Calculated properties

Crystal	Space group	Case	Functional	Volume [Å³/atom]	observed
GeSi4	No. 166	uniaxial strain ∥ [1-100]: -1.5%	optB88-vdW	20.8	-
Li2RhAl	F-43m	+1.2% uniaxial strain along [110]	MACE-MPA-0 (machine-learned potential)	13.7	unstrained Li2RhAl (F-43m): volume = 13.57 Å³/atom (diffraction)
TaVCN	No. 123	-	DFT-LDA	9.6	-
BaPt5	No. 191	-	r2SCAN meta-GGA	19.4	-
tin(IV) sulfide	No. 136	-	DFT-LDA	23.3	-
metallic rhodium	-	at 15 GPa	r2SCAN meta-GGA	13.1	Rh (Fm-3m) at ambient pressure: volume = 13.75 Å³/atom (diffraction)
Al8C3N4	R-3m	at 2.5 GPa	MACE-MPA-0 (machine-learned potential)	11.2	Al8C3N4 (R-3m) at ambient pressure: volume = 10.93 Å³/atom (diffraction)
InAlO3	Pm-3m	-	SevenNet-l3i5 (machine-learned potential)	10.3	-